Simulation summary

## CrHf5N6 in C2/m, #12
PBEsol results
remark: not the ground state; doubtful
DOS within ~0.4 eV of E_F: 0.402 states/eV per atom
largest single-site spin moment (m_max): 2.002 Bohr magnetons

## Ga5N3Se3 in Pmm2, #25
HSE06 results
DOS within ~0.4 eV of E_F: 0.037 states/eV per atom

## Sn2WMoSe8 in P3m1, +2.25% shear strain between [0001] and [1-100]
rev-vdW-DF2 results
DOS within ~0.4 eV of E_F: 0.295 states/eV per atom
elastic strain energy: 0.294 meV per atom
σ_shear: 0.176 GPa

## ordered Hf0.5Zr0.5Se1.75Te0.25 in Cm, #8, [001] axis strained by +2%, remaining dimensions unchanged
rVV10 results
DOS within ~0.4 eV of E_F: 0.188 states/eV per atom
elastic strain energy: 3.270 meV per atom
applied uniaxial stress (σ > 0 for tension): 1.948 GPa

## ordered SnReSe2.5Te1.5 in P3m1, #156
rev-vdW-DF2 results
remark: doubtful: the average over energy may be far from the value at the Fermi level itself, and can even change the other way
DOS within ~0.4 eV of E_F: 0.597 states/eV per atom

## ordered SnTaS0.5Se3.5 in P3m1, #156
HSE06+D3(BJ) results
DOS within ~0.4 eV of E_F: 0.263 states/eV per atom

## AlZn2Au8 in C2/m, #12, (100) plane strained biaxially by -3%
PBEsol+D3(BJ) results
DOS within ~0.4 eV of E_F: 0.261 states/eV per atom

## Mo5Ge3 in I4/mcm, #140, ε_[001] = -0.75%, uniaxial
r²SCAN+SOC results
DOS within ~0.4 eV of E_F: 0.625 states/eV per atom

## Ag2SiTe3 in Cm, #8, sheared by +6.75% between the [100] and [010] axes
PBEsol results
DOS within ~0.4 eV of E_F: 0.404 states/eV per atom
elastic strain energy: 1.082 meV per atom
σ_shear: 0.256 GPa

## V2MgO4 in Cmcm, #63
r2SCAN results
DOS within ~0.4 eV of E_F: 0.557 states/eV per atom
spin polarisation in the vicinity of the Fermi level: 95.65 %
largest single-site spin moment (m_max): 1.861 Bohr magnetons
experimental value: V2MgO4 (tetragonally distorted spinel, I-4m2): ordered moment = 0.47 μB (for V, neutron diffraction)

## W6Si3C2N in P2, #3, (001) biaxial strain, ε_∥ = +1%, ε_⊥ = 0
r2SCAN results
DOS within ~0.4 eV of E_F: 0.448 states/eV per atom

## GaAg6Mg5 in Immm, #71
r2SCAN results
DOS within ~0.4 eV of E_F: 0.255 states/eV per atom
G_Hill: 29.25 GPa
Young's modulus E in the Hill approximation: 77.54 GPa
Poisson's ratio (Voigt–Reuss–Hill average): 0.325
longitudinal wave speed c_L in a polycrystal: 4.149 km/s
v_t (polycrystal): 2.111 km/s